Calculated properties

Within r²SCAN, rubidium tin bromide (RbSnBr<sub>3</sub>) (#62) is found to have a shear modulus G of 8 GPa and a Young modulus of 20 GPa.
Within r²SCAN+rVV10, BeMg<sub>4</sub>Ni<sub>2</sub> (#139) is found to have a net magnetic moment μ of 0.00 Bohr magnetons per atom.
Ni<sub>3</sub>O<sub>12</sub>Sn<sub>3</sub>Sr<sub>2</sub> (#5) was studied in r²SCAN, where its formation energy equals -1.83 eV/atom.
Sc3PtN (P4/mmm) was studied in r²SCAN, where its volume per atom equals 16.3 Å3/atom.
Within r²SCAN, Sc2Co3Ni (R-3m) is found to have a mass per unit volume of 6.59 g/cc, a formation energy with respect to competing phases of -13 meV per atom, a crystal binding energy relative to isolated atoms of 4.82 eV/atom and a density of states at the Fermi energy of 0.43 per eV per atom.
Fe<sub>6</sub>Ga<sub>6</sub>Sc (#71) was studied in GGA-PBE, where its computed energy gap equals 0.00 eV.
Within the RPA on the volume (on PBEsol's orbitals), indium monosulfide (InS) (#58) is found to have a V<sub>RPA</sub> of 23.45 Å3/atom. In the lab, InS (Pnnm) shows a volume of 23.29 Å³/atom (diffraction).
Within GGA-PBE, RbSeTeU (#166) is found to have a mass per unit volume of 6.35 g/cc, a formation energy with respect to competing phases of 15 meV per atom, a crystal binding energy relative to isolated atoms of 4.05 eV/atom and a density of states at the Fermi energy of 0.97 per eV per atom.
C<sub>2</sub>CeW (#62) was studied in r²SCAN, where its bulk modulus B equals 221 GPa.
Within r²SCAN, Mg2AlSi2N5 (Cc) (no spin) is found to have a volume per atom of 10.6 Å3/atom.
Within r²SCAN+U, F<sub>6</sub>MnTh (#225) (remark: the magnetic order is undecided) is found to have a maximum on-site magnetic moment of 4.28 μ_B, a saturation magnetisation μ_0M_s of 0.35 T and a min(E<sub>non</sub>-FM) − E<sub>FM</sub> of 0.0 meV per magnetic atom.
Within r²SCAN, OsSb<sub>3</sub>Sc<sub>5</sub> (#193) is found to have a net magnetic moment μ of 0.17 Bohr magnetons per atom.
Ga<sub>2</sub>N<sub>3</sub>NbZr<sub>4</sub> (#160) was studied in GGA-PBE, where its mass per unit volume equals 7.08 g/cc, its formation energy with respect to competing phases equals 67 meV per atom, its crystal binding energy relative to isolated atoms equals 6.46 eV/atom and its density of states at the Fermi energy equals 0.35 per eV per atom.
Within r²SCANh, BrMg<sub>2</sub>P<sub>3</sub> (#15) is found to have a computed energy gap of 2.53 eV.
Within r²SCAN, LuNiP (#62) is found to have a bulk modulus B of 145 GPa.
Ag<sub>2</sub>FeGaS<sub>4</sub> (#82) was studied in r²SCAN+rVV10, where its formation energy equals -0.49 eV/atom.